Compound, Space group, Case, Theory, Remark, Result, lab value
Na₃Fe₂NiO₆, #12, -, PBE+U, -, unit-cell parameter a 5.253 Å; lattice parameter b 9.117 Å; unit-cell parameter c 5.693 Å; cell angle beta (conventional cell) 107.9 deg, -
Cd2SeTe, R3m, +1.5% biaxial strain in the (0001) plane, HSEsol, -, theoretical lowest direct band-gap energy E_dir 0.996 eV, -
RhCuAl₂, #123, -1% biaxial strain in the (001) plane, PET-OMAD-S (machine-learned potential), -, V/N 12.9 A^3/atom, -
ordered InSe₀.₅S₀.₅, -, "ultrathin sheet, +4.8% uniaxial strain along a shortest lattice vector", CHGNet 0.3.0 (machine-learned potential), -, E_strain 3.621 meV per atom; uniaxial membrane stress (negative in compression) 0.606 N/m, -
double perovskite Ca₂TiSiO₆, -, +3% biaxial strain in the (001) plane, DFT-PBEsol, doubtful, harmonic average of the effective mass of holes over crystal directions 1.084 m_e, -
ordered HfSn₀.₅Si₀.₅O₄, #119, -1% biaxial strain in the (001) plane, DFT-r2SCAN, -, lattice strain perpendicular to the (001) planes 0.672 %, -
In2GeSiO7, Cm, "+1.5% biaxial strain in the (100) plane, other dimensions held", DFT-PBE, -, lowest ω_opt(Γ) (< 0 if imaginary) 95.26 cm⁻¹, -
In4SiGe3O14, R-3m, -2% uniaxial strain along [1-100], PET-OMat-S (machine-learned potential), -, V/N 10.6 A^3/atom, -
ordered SnSe₀.₅Te₁.₅, #6, -, r2SCAN+rVV10, doubtful, N(E) within ~0.2 eV of E_F 0.110 states/eV per atom, -
ordered AlAs₀.₅Sb₀.₅, #115, -, PET-OMat-S (machine-learned potential), without LO-TO splitting, highest-frequency Γ mode without LO–TO splitting 349 cm⁻¹, -
VReSe₄, #187, on the lattice of MoReSe4, PBE+D3(BJ), -, average nearest-neighbor distance ⟨d_NN⟩ 2.499 Å; average V-site bond length (6 nearest neighbors) 2.472 Å, -
HfWN₂, #187, -, PET-OMat-S (machine-learned potential), -, V/N 11.0 A^3/atom, -
bct Sn, #139, -, PET-MAD-S 1.6 (machine-learned potential), -, V/N 27.0 A^3/atom, volume = 29.51 Å³/atom (diffraction)
TiN, -, at 9 GPa, DFT-PBE, -, Fermi-level density of states 0.416 states/eV per atom; mean Fermi velocity ⟨v_F⟩ 7.207 10⁵ m/s; isotropic shear modulus μ (Hill approximation) 204.4 GPa; polycrystalline Young's modulus (Hill) 504.3 GPa; c11 670.7 GPa; c12 137.7 GPa, "TiN (Fm-3m) at ambient pressure: shear modulus = 176.2 GPa, Young's modulus = 345 GPa; TiN (cubic, Fm-3m) at ambient pressure: C11 = 625 GPa, C12 = 165 GPa"
cubic perovskite RbCdF₃, -, -, DFT-PBEsol, -, mass per unit volume 4.895 g/cm^3; average nearest-neighbor distance ⟨d_NN⟩ 2.394 Å; unit-cell parameter a 4.422 Å; average Rb-site bond length (12 nearest neighbors) 3.127 Å, "density = 4.971 g/cm³ (perovskite (cubic), 298 K, X-ray), a = 4.399 Å (cubic perovskite)"
BiSbTe₃, #160, -0.75% biaxial strain in the (0001) plane, DFT-HSE06, -, theoretical lowest direct band-gap energy E_dir 0.360 eV, -
AlBN2, Amm2, -, r2SCAN+rVV10, -, theoretical energy gap 2.79 eV, -
GaAlAs2, P3m1, -, DFT-PBEsol, -, electron band mass 0.08 m_e, -
Sn₃Ge₄C, #156, -0.75% biaxial strain in the (10-10) plane, DFT (LDA), doubtful, N(E) within ~0.2 eV of E_F 0.085 states/eV per atom, -
SrC₂N₂Se₂, #15, -, DFT-PBEsol, -, enthalpy of formation -0.30 eV/atom, -
K₂LiVS₄, #70, -, DFT-PBEsol, -, V/N 24.9 A^3/atom, -
BaLaGaO₄, #107, -, DFT-PBE, doubtful, longest O bond length in the first coordination shell 2.419 Å, -
Ta₃VSe₁₀, #8, -1% biaxial strain in the (001) plane, MACE-MPA-0 (machine-learned potential), doubtful: it relaxed to a cell whose proportions differ from the given one's by over 8%, V/N 30.3 A^3/atom, -
PtAg2, Fm-3m, -, HSEsol, -, theoretical energy gap 0.00 eV, -
CuBiF4, R-3m, -, HSE03, -, theoretical lowest direct band-gap energy E_dir 2.486 eV, -
InS, -, "ultrathin sheet, +1.5% uniaxial strain in its plane, at right angles to a shortest lattice vector", DFT-PBEsol, -, conduction band minimum below the vacuum level 4.82 eV, -
MoO2, -, sheet, DFT-PBE, without LO-TO splitting, highest-frequency Γ mode without LO–TO splitting 713 cm⁻¹, -
ordered Zr₀.₅Ti₀.₅VCo₂Si₂, #6, +1% biaxial strain in the (001) plane, PET-OMat-S (machine-learned potential), -, V/N 13.2 A^3/atom, -
ZrPtS₄, #10, -, MACE-MPA-0 (machine-learned potential), doubtful: it includes the strain energy of another functional's geometry, enthalpy of formation -0.79 eV/atom, -
GaB₅N₆, #189, on the lattice of InB5N6, rev-vdW-DF2, -, theoretical energy gap 3.68 eV, -
LiInO₂, #187, -, DFT-PBE, -, theoretical lowest direct band-gap energy E_dir 0.837 eV, -
ordered Sc₀.₅In₀.₂₅Ga₀.₂₅N, #10, -, DFT (LDA), -, V/N 10.9 A^3/atom, -